Crystal	Space group	Case	Method	Remark	Result	experimental value
L11 NiCu	-	neutral copper monovacancy, 32-atom host supercell	DFT-r2SCAN	-	average outward movement of the atoms coordinating the defect site -0.034 angstrom; greatest distance moved by any host atom 0.047 angstrom	-
tetragonal PbTiO$_3$	-	-	DFT-PBEsol	-	cell length a 3.875 angstrom; c-axis lattice parameter 4.190 angstrom; volumetric mass density 7.998 g/cm3; mean nearest-neighbor separation 1.999 angstrom; mean bond length at the Pb site for 8-fold coordination 2.645 angstrom	a = 3.899, c = 4.153 Å (tetragonal perovskite, 298 K), density 7.82 g/cm³ (macedonite, tetragonal, natural mineral)
PdTaNbSe$_6$ (palladium tantalum niobium selenide)	Cm, monoclinic	two-dimensional (2D) nanosheet, layer count 1	DFT-PBE	doubtful: it includes the strain energy of another functional's geometry	formation enthalpy -0.69 eV atom⁻¹	-
NiCuAl	Imm2	-	AM05	doubtful: it includes the strain energy of another functional's geometry	formation enthalpy -0.33 eV atom⁻¹	-
SiC	Pm, monoclinic	-	DFT-r2SCAN	doubtful: it includes the strain energy of another functional's geometry	formation enthalpy 0.43 eV atom⁻¹	SiC (β, cubic, F-43m): formation enthalpy -65.3 kJ/mol (298 K)
WSSe	P-3m1	sheet, 2 layers	PET-OMat-S+D3(BJ) (machine-learned potential)	-	cleavage energy E$_{cl}$ 0.59 J/m^2	-
Li$_4$SiO$_4$	P$\bar{1}$, triclinic	nitrogen substituting for oxygen (site 2 of 4), 1/16 substitution	PBEsol+D3(BJ)	-	total magnetization of the cell 1 μB; maximum local spin moment 0.651 μB	-
alpha-cristobalite SiO2	P41212	(001) surface, 7.0 Å film	DFT-PBEsol	-	mean nearest-neighbor separation 1.585 angstrom; separation of the film's two opposite outermost atomic planes 6.109 angstrom; minimum interatomic distance 1.524 angstrom	-
ordered SnS$_{0.5}$Se$_{0.5}$	P2$_1$/m, monoclinic	two-dimensional (2D) nanosheet, N = 2 layers	HSE03	-	ionization potential 4.60 eV	-
CoNiGeSi$_3$	R3m, rhombohedral	(11$\bar{2}$0) facet, 5.7 Å thick film	DFT-r2SCAN	-	surface energy γ 1.56 J/m^2	-
scheelite-type ThGeO$_4$	-	(001) facet, 5.7 Å thick film	DFT-PBEsol	-	ionization potential 6.64 eV	-
La2SeO6	C2/c	-	HSE06@PBE	-	theoretical bandgap energy 5.15 eV	-
MnP-type PtGe	Pnma	-	DFT-PBEsol	-	cell length a 5.740 angstrom; b 3.710 angstrom; c-axis lattice parameter 6.073 angstrom; volumetric mass density 13.75 g/cm3; mean nearest-neighbor separation 2.487 angstrom; minimum interatomic distance 2.487 angstrom	a = 5.75, b = 3.72, c = 6.11 Å (powder, X-ray diffraction, on the paper's own axes)
β-Ge3N4	P63/m	(0001) surface, 4.7 Å film	DFT-r2SCAN	-	surface energy γ 2.37 J/m^2	-
B20 RhSn	-	(001) facet, 7.6 Å thick film	DFT (LDA)	-	near-Fermi-level density of states (DOS, window half-width ≈ 0.2 eV) 0.600 states/eV per atom	-
InGaAl2O6	R3	Mg substituting for Al (site 2 of 2), 1 in 8	DFT (LDA)	doubtful: it includes the strain energy of another functional's geometry	substitutional energy 3.65 eV	-
CdZnAl$_4$O$_8$ (cadmium zinc aluminum oxide)	F$\bar{4}$3m, cubic	neutral lithium in an interstitial position, 28-atom host supercell	DFT-PBE	-	greatest distance moved by any host atom 0.960 angstrom	-
CdHgZn$_2$S$_4$ (cadmium mercury zinc sulfide)	P3m1, trigonal	(11$\bar{2}$0) facet, 10.0 Å thick film	DFT-PBE	-	conduction band minimum below the vacuum level 4.41 eV	-
baddeleyite-type TiO$_2$	-	(001) facet, 10.0 Å thick film	DFT-PBE	-	mean nearest-neighbor separation 1.842 angstrom; separation of the film's two opposite outermost atomic planes 9.490 angstrom; minimum interatomic distance 1.778 angstrom	-
Y$_2$ScInN$_4$ (yttrium scandium indium nitride)	R3m, rhombohedral	neutral antisite scandium on the yttrium sublattice (site 2 of 2), 32-atom host supercell	AM05	-	theoretical largest eigenvalue gap in the neighborhood of the Fermi level 0.740 eV; theoretical energy gap between occupied and unoccupied states 0.740 eV	-
ordered Sn$_{0.2}$Si$_{0.8}$C	R3m, rhombohedral	nitrogen substituting for carbon (site 3 of 5), doped with 6.67% nitrogen	DFT-PBE	-	cell length a 3.193 angstrom; c-axis lattice parameter 39.27 angstrom; mean distance between the dopant and its 4 nearest neighbours 1.960 angstrom; atomic volume change ΔΩ/Ω$_0$ -0.433 %	-
ordered Ga$_{0.6}$Al$_{0.4}$Sb	R3m, rhombohedral	(11$\bar{2}$0) facet, 8.7 Å thick film	DFT-PBEsol	-	surface energy γ 0.57 J/m^2	-
HfSi$_4$C$_5$	I$\bar{4}$, tetragonal	(100) facet, 10.6 Å thick film	DFT-PBEsol	doubtful: the gap is so narrow that the bands may be crossed or inverted	theoretical bandgap energy 0.11 eV	-
WMoS$_2$Se$_2$	P3m1, trigonal	neutral antisite sulfur on the molybdenum sublattice, 24-atom host supercell	DFT-HSE06	doubtful: the step to a band edge, which was taken from another method's bands, may not hold here	theoretical energy gap between occupied and unoccupied states 0.000 eV	-